{"formula": "PbVBO4", "sg": "Cmce", "xc": "PBE+U", "formation energy [eV/atom]": -2.4}
{"formula": "GeSiS2Se2", "sg": "C2", "case": "C2 order with 50% unlike pairs", "xc": "rSCAN", "remark": "doubtful: it includes the strain energy of another functional's geometry", "formation energy [eV/atom]": -0.5}
{"formula": "Ga2AlBSb4", "sg": "R3m", "xc": "DFT-LDA", "formation energy [eV/atom]": 0.1}
{"formula": "BaMnIrAs2", "sg": "I-4m2", "xc": "DFT-LDA", "remark": "doubtful: it relaxed to a cell whose proportions differ from the given one's by over 8%", "formation energy [eV/atom]": -0.6}
{"formula": "Al3PAs2", "sg": "P3m1", "xc": "DFT (PBE)", "formation energy [eV/atom]": -0.5}
{"formula": "Lu2GaBiO6", "sg": "P-6m2", "xc": "DFT-LDA", "formation energy [eV/atom]": -2.7}
{"formula": "Ba3CaN2O", "sg": "P4/mmm", "xc": "r2SCAN meta-GGA", "remark": "doubtful: it includes the strain energy of another functional's geometry", "formation energy [eV/atom]": -1.1}
{"formula": "Ag2PtF6", "sg": "P-3m1", "xc": "RPBE", "remark": "doubtful: it includes the strain energy of another functional's geometry", "formation energy [eV/atom]": -1.2}
{"formula": "CdMgS2", "sg": "P3m1", "xc": "MACE-MPA-0+D3(BJ) (machine-learned potential)", "formation energy [eV/atom]": -1.1}
{"formula": "ordered Si2.25Ge0.75N4", "sg": "P1", "xc": "PET-OMat-S (machine-learned potential)", "formation energy [eV/atom]": -0.9}
{"formula": "InCu3O2", "sg": "Cmme", "xc": "DFT-LDA", "remark": "doubtful: it relaxed to a cell whose proportions differ from the given one's by over 8%", "formation energy [eV/atom]": -0.5}
{"formula": "TaSi2C3", "sg": "P3m1", "xc": "rVV10", "formation energy [eV/atom]": 0.5}
{"formula": "ordered Sn0.25Si0.75O2", "sg": "C2", "xc": "r2SCAN meta-GGA", "remark": "doubtful: it includes the strain energy of another functional's geometry", "formation energy [eV/atom]": -2.6}
{"formula": "Cs2S3", "sg": "Cmc21", "xc": "DFT (PBEsol)", "formation energy [eV/atom]": -0.9}
{"formula": "NaZn2Ga2", "sg": "I4/mmm", "xc": "DFT-LDA", "formation energy [eV/atom]": -0.1}
{"formula": "PbMnSe2", "sg": "I41/amd", "xc": "DFT (PBE)", "formation energy [eV/atom]": -0.4}
{"formula": "ErCr4Al8", "sg": "I4/mmm", "xc": "DFT (PBE)", "formation energy [eV/atom]": -0.2}
{"formula": "CdSe", "sg": "P63/mmc", "xc": "revPBE+D3(BJ)", "formation energy [eV/atom]": -0.5, "lab value": "CdSe (wurtzite, P63mc): formation enthalpy -34.6 kcal/mol, or -0.75 eV/atom (298 K)"}
{"formula": "MgSnS2", "sg": "P4/mmm", "xc": "DFT (PBE)", "remark": "doubtful: it includes the strain energy of another functional's geometry", "formation energy [eV/atom]": -0.8}
{"formula": "NiAg7", "sg": "Cmmm", "xc": "DFT-LDA", "formation energy [eV/atom]": 0.1}
{"formula": "TaNb2C3", "sg": "Cm", "xc": "r2SCAN meta-GGA", "formation energy [eV/atom]": -0.6}
{"formula": "Mn7CrP2As4", "sg": "Cm", "xc": "DFT (PBE)", "formation energy [eV/atom]": -0.3}
{"formula": "CaCdFe5Zn5", "sg": "P3m1", "xc": "MACE-MPA-0 (machine-learned potential)", "formation energy [eV/atom]": 0.1}
{"formula": "SiSe2", "sg": "Ibam", "xc": "PBE+D3(BJ)", "formation energy [eV/atom]": -0.4, "lab value": "formation enthalpy -180 kJ/mol (298 K, thermochemical tables)"}